Relaxed structures from a DFT study of Re on Si's site in Si3N4 (P63/m)

They can include metastable forms and reference structures, such as a clean host or a free molecule. Learned potentials proposed many of the starting structures, and made any amorphous part.

A periodic cell (N48ReSi35, charge -3), relaxed in DD-RSH-CAM with forces of up to 0.43 eV/Å left:
84
Lattice="3.8028 -6.5866 5.8122 -7.6055 0 5.8122 -3.8028 -6.5866 -5.8122" pbc="T T T"
N -2.78 -8.713 -2.18
N -6.23 -6.373 -2.171
N -2.411 -4.611 -1.99
N -1.12 -10.952 -0.864
N -8.891 -6.726 -0.814
Si -3.572 -9.245 -0.722
N -5.173 -8.524 -0.72
N -1.347 -6.823 -0.671
Si -6.247 -5.394 -0.731
N -4.823 -4.398 -0.677
N -1.344 -1.93 -0.725
Si -1.557 -5.107 -0.635
Re 0.368 -11.152 0.734
N 0.119 -8.804 0.749
N -7.655 -8.684 0.707
N -2.77 -8.743 0.724
Si -6.053 -8.062 0.724
Si -1.262 -7.853 0.741
Si -9.131 -7.538 0.731
N -6.197 -6.332 0.733
N -10.705 -6.193 0.736
Si -3.993 -3.918 0.74
N -3.768 -2.199 0.723
Si -2.191 -1.473 0.723
N -2.411 -4.638 0.791
N -3.831 -10.96 2.134
Si -2.421 -11.971 2.189
Si -3.58 -9.252 2.161
N -5.168 -8.514 2.163
N -1.366 -6.821 2.177
Si -6.253 -5.399 2.188
Si 1.415 -5.4 2.175
Si -1.565 -5.105 2.203
N -4.824 -4.392 2.184
N 0.006 -4.383 2.198
N -7.603 -4.335 2.232
Si 0.23 -2.663 2.184
Si -7.367 -2.639 2.19
N -1.354 -1.936 2.178
N -1.113 -10.959 2.326
N -8.877 -6.727 2.275
Si -9.265 -4.969 2.288
N -6.234 -11.189 3.46
Si -7.812 -10.492 3.633
Si -0.2 -10.518 3.647
N -7.568 -8.772 3.631
N -2.782 -8.728 3.619
Si -5.996 -8.084 3.631
Si 1.6 -8.088 3.627
Si -1.347 -7.758 3.622
N -6.163 -6.35 3.64
N 1.376 -6.376 3.61
N -2.435 -4.641 3.619
Si -4.003 -3.898 3.617
N -3.771 -2.195 3.595
N -6.55 -2.147 3.645
Si -2.197 -1.488 3.635
Si -5.132 -1.123 3.618
N 0.028 -8.788 3.671
Si -8.931 -7.725 3.656
Si -5.468 -11.551 4.984
N -3.806 -10.926 5.038
Si -3.576 -9.232 5.073
N -5.126 -8.486 5.077
N -1.401 -6.794 5.072
Si -6.193 -5.404 5.092
Si 1.38 -5.385 5.061
Si -1.604 -5.064 5.064
N -7.586 -4.384 5.123
N -4.816 -4.359 5.061
N -0.036 -4.372 5.068
Si -7.373 -2.665 5.094
N -2.757 -8.752 6.533
Si -5.997 -8.083 6.541
Si -1.347 -7.748 6.517
N 1.366 -6.35 6.531
N -6.13 -6.336 6.535
N -2.46 -4.591 6.472
Si -4.036 -3.809 6.519
N -6.551 -2.225 6.545
N -1.39 -6.792 7.945
Si -1.599 -5.061 7.896
N -4.825 -4.352 7.949
N -5.119 -8.487 8.003
